* Nb2GaC MAX phase [P63/mmc]: DFT-r2SCAN shear modulus 112 GPa, Young modulus 280 GPa
* MnInAlS4 [R3m]: DFT-HSE06 calculated band-gap energy 1.79 eV
* Ca4IrO6 [R-3c]: PBE0 cell volume per atom 12.8 A^3/atom; vs experiment: volume 12.59 Å³/atom (293 K, diffraction)
* Cd3TeSe2 [Fdd2], (010) surface: r²SCAN+rVV10 surface energy σ 0.41 J m⁻²